Simulation summary

compound & space group & case & expt. & theory & remark & formation energy [eV/atom] \\
\hline
rock-salt cadmium telluride & - & - & CdTe (zincblende, F-43m): formation enthalpy = -22.1 kcal/mol & MACE-MPA-0 (machine-learned potential) & - & -0.3 \\
Al$_{2}$PAs & P3m1, trigonal & - & - & DFT-PBEsol & - & -0.5 \\
In$_{2}$GaAl$_{2}$Sb$_{5}$ & R3m, rhombohedral & - & - & PBE+D3 & - & -0.1 \\
CoIr3Ni2Si3 & P3m1 & - & - & rSCAN & doubtful: it includes the strain energy of another functional's geometry & -0.2 \\
Ba$_{2}$TiVS$_{6}$ & P$\bar{3}$m1, trigonal & - & - & PET-OMat-S (machine-learned potential) & - & -1.5 \\
Cu$_{2}$PtNi & R3m, rhombohedral & - & - & DFT-PBEsol & - & 0.0 \\
PdNiGe$_{2}$ & P2$_{1}$/c, monoclinic & - & - & DFT-PBEsol & doubtful: it includes the strain energy of another functional's geometry & -0.4 \\
Sr$_{2}$TiMnO$_{6}$ & Fm$\bar{3}$m, cubic & - & - & PBE+U & - & -3.0 \\
MgCaCl$_{4}$ & P2/m, monoclinic & - & - & PBE+D3(BJ) & - & -2.2 \\
AsCu$_{3}$ & Pm$\bar{3}$m, cubic & - & AsCu3 (phase not stated): formation enthalpy = -2.8 kcal/mol (298 K) & LDA+SOC & - & 0.0 \\
IrSi (iridium monosilicide) & Pm$\bar{3}$m, cubic & - & IrSi (Pnma): formation enthalpy = -127.6 kJ/mol (powder, high-temperature mixing calorimetry) & DFT-PBEsol & - & -0.3 \\
AsSbSeTe$_{2}$ & - & atomically thin sheet & - & MACE-MPA-0+D3(BJ) (machine-learned potential) & - & 0.0 \\
VSnTiSe$_{6}$ & P3m1, trigonal & - & - & rev-vdW-DF2 & - & -0.7 \\
Mg3Fe3As4 & P-43m & - & - & DFT-PBEsol & not the ground state & -0.1 \\
ThRh$_{2}$ & Fd$\bar{3}$m, cubic & - & - & DFT-r2SCAN & - & -0.8 \\
SrLa$_{2}$SnO$_{6}$ & R32, rhombohedral & - & - & SevenNet-l3i5+D3(BJ) (machine-learned potential) & - & -2.6 \\
YSc$_{4}$BN$_{6}$ & P3m1, trigonal & - & - & PET-MAD-S 1.6 (machine-learned potential) & - & -1.5 \\
Al$_{2}$TeSe & R3m, rhombohedral & - & - & PBE+D3(BJ) & - & -0.4 \\
KAlTe$_{2}$ & Amm2, orthorhombic & - & - & r²SCAN+rVV10 & doubtful: it includes the strain energy of another functional's geometry & -0.6 \\
Na2CuCl3 & P-3m1 & - & - & DFT-PBEsol & - & -1.3 \\
GaSb (gallium antimonide) & Pa$\bar{3}$, cubic & - & GaSb (F-43m): formation enthalpy = -41.8 kJ/mol (298 K) & SevenNet-0 (machine-learned potential) & - & -0.1 \\
MgGeO2 & P4mm & - & - & MACE-MPA-0 (machine-learned potential) & doubtful: it includes the strain energy of another functional's geometry & -1.8 \\
LaAu$_{3}$SiAl & P2/m, monoclinic & - & - & RPBE & - & -0.5 \\
NbV$_{3}$O$_{8}$ & Cmmm, orthorhombic & - & - & DFT-PBE & - & -2.5 \\
In$_{2}$AlP$_{3}$ & P$\bar{3}$m1, trigonal & - & - & DFT-r2SCAN & doubtful: it includes the strain energy of another functional's geometry & -0.2 \\
Zn$_{4}$Te$_{2}$SSe & C2, monoclinic & C2 order & - & PET-OMat-S (machine-learned potential) & - & -0.6 \\
WNbC & P3m1, trigonal & - & - & AM05 & - & -0.3 \\
MgSnO$_{2}$ & P4/nmm, tetragonal & - & - & rev-vdW-DF2 & - & -2.0 \\
Zr3NbO8 & Pmmm & - & - & DFT-r2SCAN & - & -3.4 \\
BiTaP2Cl2 & P-6m2 & - & - & DFT (LDA) & - & -0.1 \\
Ga$_{2}$Al$_{2}$SbAs$_{3}$ & R3m, rhombohedral & - & - & PBE+D3(BJ) & doubtful: it includes the strain energy of another functional's geometry & -0.3 \\
Al2NP & R-3m & - & - & BLYP & - & -0.4 \\